- Ir6WTa (space group P-6m2, no. 187): HISS+SOC V/N 14.3 Å3/atom
- GaB2 (space group P6/mmm, no. 191): HSE06 hybrid DFT V/N 9.3 Å3/atom
- Ni2FeMn3 (space group P4/mmm, no. 123), -3% biaxial strain in the (110) plane: r2SCAN meta-GGA V/N 11.7 Å3/atom
- chalcopyrite-type SnZnSb2, +1.2% biaxial strain in the (001) plane: DFT (PBEsol) V/N 31.4 Å3/atom
- MgSnBr6 (space group R-3): DFT-LDA V/N 26.6 Å3/atom
- ZnK2SiS4 (space group I-4, no. 82): optB88-vdW V/N 24.3 Å3/atom
- HfSe2 (space group P2_1/c, no. 14): SevenNet-0+D3(BJ) (machine-learned potential) V/N 22.2 Å3/atom
- WKCsO2F4 (space group Cm, no. 8), -1.5% biaxial strain in the (001) plane: r2SCAN meta-GGA V/N 17.6 Å3/atom
- CaSi2 (space group P4_332, no. 212): PET-OMAD-S (machine-learned potential) V/N 21.1 Å3/atom [lab value: CaSi2 (P-3m1): volume 22.25 Å³/atom (diffraction)]
- ZnNbTi2 (space group I4/mmm, no. 139): r2SCAN meta-GGA V/N 16.4 Å3/atom
- ordered W0.5Mo0.5O3 (space group R3m, no. 160), at 8 GPa: revPBE0 V/N 13.5 Å3/atom
- HfV3P2 (space group I4mm), -1.5% biaxial strain in the (110) plane: HSE06 hybrid DFT V/N 13.5 Å3/atom
- IrMn3Sc2 (space group R-3m, no. 166): DFT (PBEsol) V/N 14.1 Å3/atom
- InCuCl4 (space group I-4, no. 82): vdW-DF-cx V/N 25.3 Å3/atom
- AlSb (space group P4_2/mnm, no. 136): r2SCAN meta-GGA V/N 31.1 Å3/atom [lab value: AlSb (F-43m): volume 28.86 Å³/atom (diffraction)]
- rutile TaO2: PET-OMat-S (machine-learned potential) V/N 11.9 Å3/atom [lab value: TaO2 (I41/a): volume 11.31 Å³/atom (diffraction)]
- CdSr2Sb2 (space group Cmc2_1, no. 36), -0.5% uniaxial strain along [001]: PET-MAD-S 1.6 (machine-learned potential) V/N 33.7 Å3/atom
- PbHgS2 (space group P-4m2, no. 115), at 1.5 GPa: rVV10 V/N 30.7 Å3/atom
- Zr2TiNb6 (space group Fmmm): HSEsol V/N 18.5 Å3/atom
- GeSi2 (space group P3m1, no. 156), +1.2% uniaxial strain along [0001]: WC V/N 21.1 Å3/atom
- NiB2 (space group Pmmn): DFT-LDA V/N 7.6 Å3/atom
- Pd2MgCaGe2 (space group P-3m1, no. 164): DFT (PBEsol) V/N 18.4 Å3/atom
- ZnPb2SnSeTe3 (space group Pm, no. 6): PET-MAD-S 1.6 (machine-learned potential) V/N 32.8 Å3/atom
- In2Al2N3As (space group Cmm2): DFT-LDA V/N 15.0 Å3/atom